[DFT-PBE] CaFeO2 (Cmmm, no. 65) (remark: not the ground state): cell volume per atom = 12.0 Å³/atom; vs observed: CaFeO2 (P4/mmm): volume = 12.69 Å³/atom (diffraction)
[SevenNet-l3i5 (machine-learned potential)] CaCdO3Zn (P3m1, no. 156): bulk modulus B = 93 GPa
[DFT-PBE] RhRu2 (C2/c, no. 15): density of states within about 0.2 eV of the Fermi energy = 0.848 states/eV per atom
[PBE+D3(BJ)] phosphorus (P) (Cmce, no. 64), (010) in-plane biaxial strain of -0.5%: calculated electronic band gap = 0.00 eV; vs observed: unstrained P (orthorhombic black phosphorus (A17), Cmce): band gap = 0.35 eV
[revPBE] GaMo3 (Cmmm, no. 65): density of states within about 0.2 eV of the Fermi energy = 0.593 states/eV per atom, avg. Fermi velocity v_F = 5.229 10⁵ m/s
[DFT-r2SCAN] LaSi2Ti (Pmn2_1, no. 31), (001) in-plane biaxial strain of -0.5%: calculated electronic band gap = 0.00 eV
[MACE-MPA-0 (machine-learned potential)] AlAs5GaIn3 (Cm, no. 8): cell volume per atom = 27.1 Å³/atom
[DFT-PBE] Al5InP6 (Cm, no. 8) (remark: doubtful): m_e* = 0.35 m_0
[MACE-MPA-0 (machine-learned potential)] CCu3Hg (Pm-3m, no. 221), (001) in-plane biaxial strain of -2.4%: cell volume per atom = 12.5 Å³/atom
[DFT-PBEsol] CdZnSSe (P3m1), +3.6% uniaxial strain along [0001], other dimensions held: mean nearest-neighbour distance = 2.474 Å, minimum first-shell distance around S = 2.427 Å, longest S–neighbour distance in the first coordination sphere = 2.556 Å
[PET-MAD-S 1.6+D3(BJ) (machine-learned potential)] GeSSe (P3m1) (remark: without LO-TO splitting): highest optical phonon frequency at Γ = 364 cm-1
[rev-vdW-DF2] B2NP (P-6m2, no. 187): lowest zone-centre optic mode frequency (negative when imaginary) = -207.3 cm-1
[DFT-PBEsol] BaY2Zr (P-6m2, no. 187) (remark: without LO-TO splitting): highest optical phonon frequency at Γ = 168 cm-1
[WC] CoLi6MnN4 (I222, no. 23) (remark: doubtful): cell volume per atom = 8.8 Å³/atom
[DFT-PBEsol] CoRu3 (R-3m, no. 166) (remark: doubtful): density of states within about 0.2 eV of the Fermi energy = 1.218 states/eV per atom, maximum spin magnetic moment on a single atom = 1.204 Bohr magnetons
[DFT-PBE] CoNiSi4 (R-3m, no. 166), using the RuCoSi4 cell parameters: mean nearest-neighbour distance = 2.378 Å, avg. NN distance at the Ni site (8 neighbors) = 2.431 Å
[PBE+D3(BJ)] AsAu2P2Sc (P-6m2, no. 187): cell volume per atom = 21.6 Å³/atom
[PBE+D3(BJ)] Mo2S4Se2W (Cm, no. 8), uniaxial strain ∥ [010]: -0.75%: longest Mo–neighbour distance in the first coordination sphere = 2.539 Å, mean transverse normal strain = 0.162 %
[DFT-r2SCAN] MnO4Si (P2_13, no. 198): magnetization M = 0.50 μ_B/atom
[DFT-PBE] fcc ruthenium: elastic tensor component C44 = 238.1 GPa, Poisson's ratio from the Hill-averaged bulk and shear moduli = 0.256, longitudinal wave velocity of the polycrystalline aggregate = 6.750 km/s, polycrystalline shear wave velocity = 3.867 km/s, elastic Debye temperature θ_D = 531.0 K; vs observed: Ru (P63/mmc): longitudinal speed of sound = 6.78 km/s (single crystal, 295 K), transverse speed of sound = 3.93 km/s (single crystal, 295 K); Ru (hcp, P63/mmc): Poisson's ratio = 0.251; Ru (hexagonal, P63/mmc): Debye temperature = 600 K (approximate)
[DFT-PBEsol] Mg6S5Se (P3m1, no. 156), (10-10) in-plane biaxial strain of -2%: m_e* = 0.24 m_0
[DFT (LDA)] Ga2SeS, sheet (remark: without LO-TO splitting): highest optical phonon frequency at Γ = 345 cm-1
[SevenNet-l3i5 (machine-learned potential)] hexagonal-diamond germanium (remark: without LO-TO splitting): highest optical phonon frequency at Γ = 220 cm-1; vs observed: highest zone-centre phonon = 299 cm⁻¹ (4-layer polytype, powder, Raman)
[DFT-r2SCAN] MoO12Y6 (R-3, no. 148) (remark: doubtful): m_e* = 4.06 m_0
[DFT-PBE] Tl-2201 (Tl2Ba2CuO6) (Cmce, no. 64), (001) in-plane biaxial strain of -0.8%: lattice parameter along the a axis = 5.469 Å, cell length b = 23.66 Å, cell length c = 5.618 Å, density = 7.703 g/cm3, mean nearest-neighbour distance = 2.150 Å, minimum first-shell distance around Tl = 2.030 Å; vs observed: Tl2Ba2CuO6 (Cmce): a = 5.465, b = 23.246, c = 5.497 Å (diffraction, on the paper's own axes); unstrained Tl2Ba2CuO6 (I4/mmm): density = 8.06 g/cm³
[DFT-r2SCAN] AlAsInSb (Pm, no. 6): formation enthalpy = -0.34 eV per atom
[DFT-PBEsol] Ag5AuSn2 (Pm): density = 11.10 g/cm3, mean nearest-neighbour distance = 2.910 Å, lattice parameter along the a axis = 5.109 Å, cell length b = 4.796 Å, cell length c = 5.947 Å, conventional-cell β = 90.04 °
[DFT-PBEsol] anatase hafnium oxide (remark: without LO-TO splitting): highest optical phonon frequency at Γ = 659 cm-1; vs observed: HfO2 (P21/c): highest zone-centre phonon = 773 cm⁻¹ (Raman scattering)
[DFT-PBEsol] Mn3Sn (P6_3/mmc, no. 194), NSP calculation: density of states within about 0.2 eV of the Fermi energy = 2.456 states/eV per atom, energy relative to the FM-initialized state = 206.9 meV per Mn atom
[DFT-r2SCAN] Ag3InO2 (Cmme, no. 67): density = 7.035 g/cm3, mean nearest-neighbour distance = 2.109 Å, lattice parameter along the a axis = 6.184 Å, cell length b = 8.016 Å, cell length c = 8.959 Å, avg. NN distance at the Ag site (2 neighbors) = 2.083 Å
[DFT-PBE] AlGaIn2O6 (R3, no. 146): m_e* = 0.22 m_0
[DFT-r2SCAN] Ge3Si3N8 (P31c), +3% biaxial strain in the (0001) plane: average in-plane stress (σ_xx + σ_yy)/2 (tensile > 0) = 12.57 GPa